Simulation summary

1. wurtzite ZnSe (P63mc), +2% biaxial strain in the (11-20) plane, other dimensions held: DD-RSH-CAM theoretical Eg^dir 2.603 eV [experimental value: unstrained ZnSe (wurtzite, P63mc): band gap = 2.8 eV]
2. trigonal MgZn3Se2Te2 (P3m1), -2.4% biaxial strain in the (0001) plane: DFT (PBEsol) theoretical Eg^dir 0.560 eV
3. Mg2V2O7 (C2/m), -0.5% biaxial strain in the (100) plane: hybrid DFT (HSE06) theoretical Eg^dir 4.241 eV
4. tetragonal BaAgSeF (P4/nmm): hybrid DFT (HSE06) theoretical Eg^dir 2.240 eV
5. BaCaTiSe4 (P4/nbm): DFT (PBEsol) theoretical Eg^dir 1.835 eV
6. rhombohedral ordered Sn0.1Ge0.3Si0.6 (R3m), +1.2% biaxial strain in the (0001) plane: DFT (PBEsol) (remark: doubtful: the gap is so narrow that the bands may be crossed or inverted) theoretical Eg^dir 0.018 eV
7. RbYSe2 (R-3m), on the lattice of RbScSe2: DFT (PBEsol) theoretical Eg^dir 2.144 eV
8. orthorhombic Pb2SnSSe2 (Imm2): vdW-DF theoretical Eg^dir 0.517 eV
9. half-Heusler NbIrSn: WC theoretical Eg^dir 1.061 eV
10. orthorhombic magnesium telluride (Pmmn): M08-HX theoretical Eg^dir 5.160 eV [experimental value: MgTe (zincblende, F-43m): band gap = 3.4 eV (direct, low temperature)]
11. cubic Cs2KAlCl6 (Fm-3m): r²SCAN0 theoretical Eg^dir 7.366 eV
12. orthorhombic BaSrCaF6 (Imm2): GAM theoretical Eg^dir 6.724 eV
13. rhombohedral BeMg3S2Te2 (R3m): HSEsol theoretical Eg^dir 2.291 eV, direction-averaged hole mass mh (harmonic mean) 0.438 m0
14. rhombohedral ScZnAlO4 (R3m), -1.2% uniaxial strain along [0001]: DFT (PBEsol) theoretical Eg^dir 3.225 eV
15. tetragonal Sr4AsBiO (I4mm), on the lattice of Sr4PBiO: hybrid DFT (HSE06) theoretical Eg^dir 1.745 eV
16. Te (R-3): hybrid DFT (HSE06) theoretical Eg^dir 1.268 eV [experimental value: Te (P3121): band gap = 0.33 eV]